First-principles data

| Crystal | Space group | Case | Theory | Remark | Result | lab value |
|---|---|---|---|---|---|---|
| magnesium hexafluorotitanate | #163 | - | HSE06 | - | calculated maximum gap around the Fermi energy 6.966 eV; calculated E_LUMO − E_HOMO 6.966 eV | - |
| MgZn5Se2Te4 | P3m1 | neutral Mg-on-Se antisite (site 2 of 2), 36-atom cell | RS-DDH | doubtful: the moment doesn't fit the electron count, so bands are partly filled on this k-mesh | calculated maximum gap around the Fermi energy 0.500 eV; calculated E_LUMO − E_HOMO 0.000 eV; total spin magnetic moment of the cell 1.5 μ_B; maximum local spin moment 0.123 μ_B | - |
| Na2TiTeO6 | #148 | neutral titanium on the tellurium site, 40-atom supercell | r2SCAN | - | calculated maximum gap around the Fermi energy 2.046 eV; calculated E_LUMO − E_HOMO 0.000 eV | - |
| Na2CdSnBr6 | R3 | neutral Br-on-Na antisite (site 1 of 2), 30-atom cell | PBEsol | - | calculated maximum gap around the Fermi energy 1.301 eV; calculated E_LUMO − E_HOMO 1.301 eV | - |
| barium rhodium oxide BaRh4O8 | #166 | - | LDA | - | calculated maximum gap around the Fermi energy 1.469 eV; calculated E_LUMO − E_HOMO 0.000 eV | - |
| Mg5ZnO6 | R3 | Al substituting for Mg (site 3 of 3), 1 in 20 | HSE06 | - | calculated maximum gap around the Fermi energy 4.312 eV; calculated E_LUMO − E_HOMO 0.000 eV | - |
| potassium indium chloride KInCl3 | #146 | bromine at the chlorine position (site 2 of 2), with 8.33% bromine | HSE06 | - | calculated maximum gap around the Fermi energy 3.165 eV; calculated E_LUMO − E_HOMO 3.165 eV | - |
| W2S3Se | P3m1 | Cl substituting for Se, 1 in 4 | LDA | - | calculated maximum gap around the Fermi energy 0.395 eV; calculated E_LUMO − E_HOMO 0.000 eV | - |
| antiferrodistortive strontium titanate | - | - | AM05+U | - | calculated maximum gap around the Fermi energy 2.232 eV; calculated E_LUMO − E_HOMO 2.232 eV | band gap = 3.25 eV (perovskite, single crystal, 8 K, time-gated photoluminescence) |
| thortveitite-type scandium disilicate | - | - | r2SCAN+rVV10 | - | calculated maximum gap around the Fermi energy 4.937 eV; calculated E_LUMO − E_HOMO 4.937 eV | - |
| thallium tantalum sulfide Tl3TaS4 | #217 | niobium at the tantalum position, substituted fraction x = 1/4 | evGW0@r2SCAN | - | calculated maximum gap around the Fermi energy 3.540 eV; calculated E_LUMO − E_HOMO 3.540 eV | undoped Tl3TaS4 (I-43m): band gap = 2.6 eV |
| lanthanum niobium oxide La3NbO7 | #20 | tin at the niobium position, substituted fraction x = 1/4 | HSE06 | - | calculated maximum gap around the Fermi energy 2.918 eV; calculated E_LUMO − E_HOMO 1.944 eV; total spin magnetic moment of the cell 1 μ_B; maximum local spin moment 0.479 μ_B | undoped La3NbO7 (phase not stated): band gap = 3.9 eV (powder) |
| K2NaTlI4 | P2/m | - | r2SCAN | - | calculated maximum gap around the Fermi energy 3.798 eV; calculated E_LUMO − E_HOMO 3.798 eV | - |
| scandium indium aluminum nitride Sc3In2AlN6 | #38 | - | HSE06 | - | calculated maximum gap around the Fermi energy 1.934 eV; calculated E_LUMO − E_HOMO 1.934 eV | - |
| sphalerite-type cadmium telluride | - | - | M11-L | - | calculated maximum gap around the Fermi energy 1.952 eV; calculated E_LUMO − E_HOMO 1.952 eV | band gap = 1.44 eV |
| La2SiO5 | P21/c | Sc substituting for La (8-fold site), 1 in 8 | HSE06 | - | calculated maximum gap around the Fermi energy 5.951 eV; calculated E_LUMO − E_HOMO 5.951 eV | La2SiO5 (P21/c): optical gap = 4.94 eV (undoped, indirect-allowed Tauc plot, diffuse reflectance) |
| scandium gallium oxide Sc3GaO6 | #148 | - | r2SCAN | - | calculated maximum gap around the Fermi energy 4.962 eV; calculated E_LUMO − E_HOMO 4.962 eV | - |
| elpasolite-type K2LiFeF6 | #225 | chlorine at the fluorine position, substituted fraction x = 1/24 | r2SCAN-L | - | calculated maximum gap around the Fermi energy 1.574 eV; calculated E_LUMO − E_HOMO 1.574 eV | - |
| orthorhombic zinc silicon nitride | #33 | tantalum at the zinc position, substituted fraction x = 1/8 | r2SCAN+D3(BJ) | doubtful | calculated maximum gap around the Fermi energy 2.496 eV | - |
| cubic magnesium peroxide | - | beryllium at the oxygen position, with 3.12% beryllium | r2SCAN0 | - | calculated maximum gap around the Fermi energy 5.106 eV; calculated E_LUMO − E_HOMO 5.106 eV | MgO2 (Pa-3): optical gap = 4.41 eV (nanostructure, UV-Vis absorption) |
| tetragonal SiS2 | I-42d | - | HSE06 | - | calculated maximum gap around the Fermi energy 4.277 eV; calculated E_LUMO − E_HOMO 4.277 eV | - |
| Li2CdSiS4 | #82 | - | HSE06 | - | calculated maximum gap around the Fermi energy 4.353 eV; calculated E_LUMO − E_HOMO 4.353 eV | Li2CdSiS4 (orthorhombic, Pmn21): band gap = 3.76 eV |
| barium zinc phosphide Ba3Zn2P4 | #12 | - | HSE06 | - | calculated maximum gap around the Fermi energy 0.223 eV; calculated E_LUMO − E_HOMO 0.223 eV | - |
| Zn4Se3Te | #38 | neutral zinc vacancy defect (next to 3 Se and 1 Te), 32-atom supercell | vdW-DF | doubtful: the moment doesn't fit the electron count, so bands are partly filled on this k-mesh | calculated maximum gap around the Fermi energy 1.189 eV; calculated E_LUMO − E_HOMO 0.000 eV | - |
| NiPSe3 | C2/m | - | HSE06 | not the ground state | calculated maximum gap around the Fermi energy 1.597 eV; calculated E_LUMO − E_HOMO 1.597 eV; maximum local spin moment 1.495 μ_B | optical gap = 1.2 eV |
| barium gallium oxide BaGa4O7 | #15 | fluorine at the oxygen position (site 3 of 4), substituted fraction x = 1/14 | r2SCAN | - | calculated maximum gap around the Fermi energy 2.724 eV; calculated E_LUMO − E_HOMO 0.000 eV | - |
| NaH2S2O4 | C2 | Se substituting for O (site 3 of 4), 6.25% Se | MS0 | - | calculated maximum gap around the Fermi energy 3.801 eV; calculated E_LUMO − E_HOMO 3.801 eV | - |
| lithium scandium titanium oxide LiScTi2O6 | #146 | - | GW (G₀W₀@r2SCAN) | - | calculated maximum gap around the Fermi energy 5.192 eV; calculated E_LUMO − E_HOMO 5.192 eV | - |
| YScN2 | C2/m | O substituting for N (next to 5 Sc and 1 Y), 1 in 16 | TM | - | calculated maximum gap around the Fermi energy 0.228 eV; calculated E_LUMO − E_HOMO 0.000 eV | - |
| GaAl4As3Sb2 | #119 | tin at the aluminum position (site 1 of 2), substituted fraction x = 1/20 | optB88-vdW | - | calculated maximum gap around the Fermi energy 0.614 eV; calculated E_LUMO − E_HOMO 0.000 eV | - |
| silica | #141 | nitrogen at the oxygen position (site 1 of 3), with 6.25% nitrogen | DD-PBE0 | doubtful | calculated maximum gap around the Fermi energy 6.953 eV | undoped SiO2 (quartz, P3121): band gap = 9.0 eV (approximate) |
| HfGe2Si3N8 | C2/m | In substituting for Si (6-fold site), 1 in 6 | r2SCANh | doubtful | calculated maximum gap around the Fermi energy 1.506 eV; total spin magnetic moment of the cell 1 μ_B; maximum local spin moment 0.175 μ_B | - |